Calculated properties

When AgNCO (R3m) (constrained to the NaNCO lattice) is calculated with GW (G0W0@PBE), the theoretical smallest direct gap is 3.465 eV.
We ran rVV10 on C₁₆H₁₂N₂O₈PtS₄ (P1̄) (P = 6 GPa) and found that its theoretical smallest direct gap is 1.036 eV.
We ran rev-vdW-DF2 on MoW3S8 (Imm2) and found that its theoretical smallest direct gap is 1.523 eV. Measurements on Mo0.25W0.75S2 (alloy, P63/mmc) find an optical gap of 1.9 eV (1 layer, reflectance contrast at room temperature).
When C₄H₆Cl₁₀Ge₄ (P1̄) (constrained to the C₄H₆Cl₁₀Si₄ lattice) is calculated with HSE06+D3, the theoretical smallest direct gap is 5.378 eV.
When Li₃La₃Pd₂PtSi₃ (Imm2) is calculated with B3LYP, the theoretical smallest direct gap is 0.990 eV.
We ran HSEsol on ZnSnO₃ (R32) and found that its theoretical smallest direct gap is 3.230 eV and its hole mass (harmonic mean over directions) is 1.633 m_e. When ZnSnO3 (R-3) is measured, the band gap is 3.7 eV (powder, optical absorption).
We ran TASK on Rb2K2ZnP2 (R-3m) (+3.6% uniaxial strain along [1-100]) and found that its theoretical smallest direct gap is 2.929 eV.
When BeCd₆Te₇ (R3) is calculated with DFT (r2SCAN), the theoretical smallest direct gap is 1.436 eV.
We ran SCAN on LaYAl₂O₆ (P4/mmm) and found that its theoretical smallest direct gap is 4.079 eV.
When Ga₂Al₃PAs₄ (Imm2) is calculated with hybrid DFT (HSE06), the theoretical smallest direct gap is 2.077 eV.
We ran evGW0@r2SCAN on NiAs-type BaO (-2.4% biaxial (112̄0) strain at constant perpendicular cell length) and found that its theoretical smallest direct gap is 3.928 eV and its median energy of the optical transitions is 9.564 eV. When unstrained BaO (NaCl type, Fm-3m) is measured, the smallest direct gap is 3.98 eV (single crystal, 2 K, direct gap at X point).
We ran HSEsol on Mg₄ZnHgAs₄ (P3m1) (-1.5% [0001] uniaxial strain) and found that its theoretical smallest direct gap is 0.772 eV and its median energy of the optical transitions is 3.773 eV.
When MgZn₅Se₂Te₄ (P3m1) (+1.5% [11̄00] uniaxial strain) is calculated with DFT (LDA), the theoretical smallest direct gap is 0.503 eV.
When Ca₄Bi₂O (I4/mmm) is calculated with DD-r2SCANH, the theoretical smallest direct gap is 1.946 eV.
When BaCu2Se2 (Pnma) (+3% biaxial strain in the (001) plane) is calculated with hybrid DFT (HSE06), the theoretical smallest direct gap is 1.716 eV and the median energy of the optical transitions is 5.396 eV. Measurements on unstrained BaCu2Se2 (Pnma) find a band gap of 1.63 eV (diffuse reflectance).
We ran hybrid DFT (HSE06) on Au2GeSe3 (Cc) and found that its theoretical smallest direct gap is 1.678 eV.